Simulation summary

| Formula | Space group | System | Functional | Remark | Result | lab value |
|---|---|---|---|---|---|---|
| trigonal ScBN₂ | P3m1, #156 | keeping the AlBN₂ lattice | rev-vdW-DF2 | - | mean electron effective mass 0.89 electron masses | - |
| monoclinic TaNbBi₂ | Cm, #8 | - | DFT (r2SCAN) | - | mean distance from the Bi site to its 6 nearest neighbours 2.878 Å | - |
| tetragonal SnSi₄C₅ | I-4m2, #119 | strained +1.12% in shear between [110] and [001] | GFN1-xTB (tight binding) | - | mean electron effective mass 0.44 electron masses | - |
| monoclinic Sc₅InN₆ | C2/m, #12 | (100) in-plane biaxial strain of +0.5% | WC | - | calculated band gap 0.44 eV | - |
| tetragonal W₃MoO₁₂ | I4mm, #107 | - | PET-OMAD-S (machine-learned potential) | without LO-TO splitting | highest zone-center phonon frequency 1027 cm⁻¹ | - |
| InAl2P3 | I-4m2 | on the lattice of InAl2As3 | GW (G0W0 from PBEsol) | - | calculated smallest direct gap 2.072 eV | - |
| trigonal SnZrS₄ | P3m1, #156 | - | GLLB-SC | - | mean electron effective mass 0.64 electron masses | - |
| orthorhombic YSc₂In₂N₅ | Immm, #71 | - | GLLB-SC | - | hole mass (harmonic mean over directions) 0.538 m_e | - |
| Ti2TaMo3 | Cmmm | +1% biaxial strain in the (001) plane | DFT-PBEsol | - | longest distance from Mo to its first shell of neighbours 3.208 Å; strain normal to the (001) plane -1.115 % | - |
| trigonal Se | P3₁21, #152 | +0.5% axial strain in the [0001] direction | PBE+D3(BJ) | - | volume 24.5 Å³ per atom | unstrained Se (P3121): volume = 26.10 Å³/atom (diffraction) |
| SiSn | Fmmm | -3.6% biaxial strain in the (010) plane, other dimensions held | WC | - | calculated band gap 0.00 eV | - |
| rhombohedral Fe₄Co₃ | R3, #146 | - | SevenNet-l3i5 (machine-learned potential) | - | lowest optical phonon at the zone centre (negative if imaginary) 127.2 cm⁻¹ | - |
| monoclinic Cu₂InGaO₄ | C2/m, #12 | - | DFT-PBEsol | - | mean distance from the Ga site to its 6 nearest neighbours 2.018 Å | - |
| Bi₃SbTe₆ | - | sheet, biaxial in-plane strain ε = +3% | PBE+D3 | - | hole mass (harmonic mean over directions) 0.499 m_e | - |
| CoPtCu2Al8 | C222 | - | MACE-MPA-0 (machine-learned potential) | - | bulk modulus 131 GPa | - |
| La3AgGeS7 | P63 | -2% biaxial strain in the (0001) plane | DFT-PBE | - | hole mass (harmonic mean over directions) 0.989 m_e; energy relative to the unstrained cell 5.533 meV/atom; mean in-plane stress, positive in tension -1.767 GPa | - |